Computed values

HSE predicts that Y3CNS (space group P3m1, #156) has a computed energy band gap of 0.64 eV.
r2SCAN+rVV10 gives Mg2Zr2N3 (space group R-3m, #166) a computed energy band gap of 0.00 eV.
HSE gives La2TaNbO2N4 (space group Pmn21, #31) a computed energy band gap of 2.11 eV.
r2SCAN+U predicts that AlV7O16 (space group C2/c) has a computed energy band gap of 0.68 eV.
HSE predicts that Y3RuO6 (space group R-3) has a computed energy band gap of 2.17 eV.
HSE gives KFeS2 (space group P21/c, #14) a computed energy band gap of 2.51 eV. Measurements on KFeS2 (C2/c) find a band gap of 0.35 eV.
HSE gives SbS2 (space group C2/m, #12) a computed energy band gap of 1.72 eV.
HSE predicts that Cu2Be13Te14 (space group P2221, #17) has a computed energy band gap of 0.72 eV.
r2SCAN+rVV10 predicts that Mg2HgZn2Se5 (space group I-4m2) has a computed energy band gap of 1.39 eV.
an optimally tuned hybrid with spin-orbit coupling predicts that C-type La2O3 has a computed energy band gap of 5.57 eV. In experiments on La2O3 (C-form, Ia-3), the optical gap is 5.6 eV (film, onset of strong absorption, UV absorption edge).
evGW0 predicts that Mg2BeN2 (space group R-3m, #166) has a computed energy band gap of 3.63 eV.
HSE gives Zn2SnSeSCl4 (space group Pcca, #54) a computed energy band gap of 2.31 eV.
optB86b-vdW predicts that HfBeB (space group P-6m2, #187) has a computed energy band gap of 0.00 eV.
HSE gives Cu3Ta7O19 (space group P63/m) a computed energy band gap of 2.47 eV.
DD-RSH-CAM with spin-orbit coupling predicts that AgMgBe2AlTe5 (space group C2) has a computed energy band gap of 2.74 eV.
HSE gives Pt2GaSbS2 (space group P21) a computed energy band gap of 0.44 eV.
HSE predicts that Tl2SeS (space group P4/mbm, #127) has a computed energy band gap of 0.84 eV.
HSE gives AlSb3O6 (space group P21, #4) a computed energy band gap of 3.57 eV.
r²SCAN predicts that V5Ge3N (space group P63/mcm, #193) has a computed energy band gap of 0.00 eV.
HSE predicts that CdAs2 (space group I4122, #98) has a computed energy band gap of 0.92 eV. Experiment gives it a band gap of 1.0 eV (approximate value, crystalline).
HSEsol gives Cs4NaSn8TeI3Cl16 (space group P1) a computed energy band gap of 2.96 eV.
DD-r2SCANH with spin-orbit coupling gives CuGaSi2P4 (space group I-42m, #121) a computed energy band gap of 1.08 eV.
r²SCAN gives chalcopyrite ZnSiAs2 a computed energy band gap of 1.42 eV. In the lab, it shows a band gap of 1.7 eV.
r²SCAN predicts that Zn2HfMo4N8 (space group P2/m) has a computed energy band gap of 0.00 eV.